First-principles data

Calculations on orthorhombic La₂WO₆ [Pmn2₁, no. 31] (ε_biax = -1.5% in the (001) plane) with r2SCAN yield a maximum first-shell O–neighbour separation r_max of 2.620 Å and an εzz (z normal to the (001) plane) of 1.448 %.
With PBEsol, we obtain for tetragonal PdAuSb₄ [P4/mmm, no. 123] a bulk modulus B of 92 GPa.
With HSE06, we obtain for NaMnSb2 [P4/nmm] a calculated VBM–CBM gap of 0.00 eV.
With PET-MAD-S 1.6 (machine-learned potential), we obtain for MgZnSe2 [P-6m2] a ΔEf of -1.03 eV atom⁻¹.
Calculations on monoclinic Co₂Ag₂CuIr [C2/m, no. 12] with PBEsol yield a cell volume per atom of 13.5 Å³/atom.
Calculations on hexagonal WSi₂ (uniaxial strain ε = -0.8% along [11̄00]) with PET-MAD-S 1.6 (machine-learned potential) yield a total energy per atom referenced to zero strain of 1.018 meV per atom and a tension-positive uniaxial stress of -3.166 GPa.
Calculations on orthorhombic PbCdSnTe₃ [Imm2, no. 44] with r2SCAN yield a DOS within ~0.2 eV of EF of 0.108 states/eV per atom.
With HSE06, we obtain for L10 CoPt a calculated VBM–CBM gap of 0.00 eV. As measured, CoPt (phase not stated) has a band gap of 0 eV (metallic, no gap).
With HSE06, we obtain for monoclinic Cs₆H₄ClF [C2/m, no. 12] a cell volume per atom of 33.9 Å³/atom.
With MS-B86bl, we obtain for triclinic Hf₂PdS₆ [P1̄, no. 2] (remark: doubtful) an electron effective mass m* of 0.66 m_0.
Calculations on Na2FeC5N6H4O3 [Pnnm] with r2SCAN yield a calculated Eg^dir of 2.626 eV. Experiment gives Na2FeC5N6H4O3 (Pnnm) an optical gap of 2.45 eV (single crystal, along a, 100 K, polarized absorption).
Calculations on cubic MoFeIrGe [F4̄3m, no. 216] with PET-OMat-S (machine-learned potential) (remark: not the ground state) yield a ΔEf of -0.05 eV atom⁻¹.
With r2SCAN, we obtain for rhombohedral Na₃VTe₄ [R3m, no. 160] (P = 6 GPa) a cell volume per atom of 25.5 Å³/atom.
With HSE06, we obtain for triclinic Cu₂HgPbS₃Se [P1, no. 1] (ordered P1 structure with 67% unlike-atom pairs) a calculated VBM–CBM gap of 0.00 eV.
With PBEsol, we obtain for tetragonal FeAu₇ [I4/mmm, no. 139] a DOS within ~0.4 eV of EF of 0.715 states/eV per atom and a largest on-site spin moment of 3.145 μ_B.
Calculations on monoclinic TaNb₅C₃Te₆ [Cm, no. 8] with HSE06+D3(BJ) yield a DOS within ~0.4 eV of EF of 0.216 states/eV per atom.
With HSE06, we obtain for orthorhombic Ag₂PbSSe₂ [Cmc2₁, no. 36] (remark: doubtful: the gap is so narrow that the bands may be crossed or inverted) a calculated VBM–CBM gap of 0.10 eV.
Calculations on AuCu3Sn4 [C2/m] with LDA (remark: doubtful: it includes the strain energy of another functional's geometry) yield a ΔEf of -0.01 eV atom⁻¹.
With HSE06, we obtain for tetragonal InTaNi₂ [P4/mmm, no. 123] a calculated VBM–CBM gap of 0.00 eV.
With PET-OMat-S (machine-learned potential), we obtain for rhombohedral Rb₂K₂HgP₂ [R3̄m, no. 166] a single-crystal elastic constant C44 of 5.23 GPa, a ν_VRH of 0.289, a vL (polycrystal) of 2.795 km/s, a polycrystalline transverse sound velocity of 1.522 km/s and a Debye temperature (elastic) of 149.1 K.
Calculations on cubic BaSrAgAs [F4̄3m, no. 216] with AM05 (remark: doubtful: the gap is so narrow that the bands may be crossed or inverted) yield a calculated Eg^dir of 0.511 eV.
Calculations on rhombohedral K₃TaSeTe₃ [R3m, no. 160] with PBEsol yield a ΔEf of -0.80 eV atom⁻¹.
With PET-OMat-S (machine-learned potential), we obtain for cubic Fe₃Al [Fm3̄m, no. 225] a ΔEf of -0.19 eV atom⁻¹. As measured, Fe3Al (Fm-3m) has a formation enthalpy of -78 kJ/mol (assessed experimental data).
Calculations on monoclinic BaSrTl₄Te₄ [P2/m, no. 10] with N12 (remark: doubtful: it includes the strain energy of another functional's geometry) yield a ΔEf of -0.75 eV atom⁻¹.
With rSCAN, we obtain for rhombohedral Mn₃WO₆ [R3̄, no. 148] (remark: not the ground state) a directional harmonic mean hole mass ⟨1/mh*⟩⁻¹ of 2.353 m_0 and a largest on-site spin moment of 4.482 μ_B. Experimentally, Mn3WO6 (Ni3TeO6-type, R3) has an ordered moment of 4.2 μB (for Mn, 5 K, neutron powder diffraction).
With DD-r2SCANH, we obtain for Li2InBiCl6 [R-3] a calculated VBM–CBM gap of 4.89 eV.
With PET-MAD-S 1.6 (machine-learned potential), we obtain for rhombohedral HgCd₃S₃Te [R3m, no. 160] a Hill-averaged shear modulus GH of 14.96 GPa, a polycrystalline Young's modulus (Hill) of 41.00 GPa, a single-crystal elastic constant C11 of 77.69 GPa, a single-crystal elastic constant C12 of 42.41 GPa, a single-crystal elastic constant C13 of 37.97 GPa and a single-crystal elastic constant C33 of 82.81 GPa.
With r2SCAN+D3(BJ), we obtain for CuSbSe [Pmn21] a DOS within ~0.2 eV of EF of 0.330 states/eV per atom.
Calculations on tetragonal Sb₂InSn [P4/mmm, no. 123] (ε_biax = -2% in the (001) plane) with r2SCAN-L yield a calculated VBM–CBM gap of 0.00 eV.
Calculations on triclinic Mg₂V₂O₇ [P1̄, no. 2] (+3% (001) biaxial strain, out-of-plane dimension fixed) with PBEsol (remark: doubtful) yield a directional harmonic mean hole mass ⟨1/mh*⟩⁻¹ of 2.998 m_0.
With r2SCAN+D3(BJ), we obtain for monoclinic BiSbP₂Te₆ [Cm, no. 8] (ε_biax = -1.5% in the (100) plane) a cell parameter a of 14.71 Å, a b-axis lattice constant of 4.043 Å, a c lattice constant of 10.26 Å, a density of 6.349 g/cm3, an average nearest-neighbor distance of 2.746 Å and a shortest Te–neighbor distance in the first coordination shell of 2.535 Å.
With DD-r2SCANH, we obtain for I2Br [C2] (-0.5% uniaxial strain along [100]) (remark: doubtful: differences from other cells or methods may come from unequal k-meshes, smearings or other settings) a calculated VBM–CBM gap of 2.17 eV.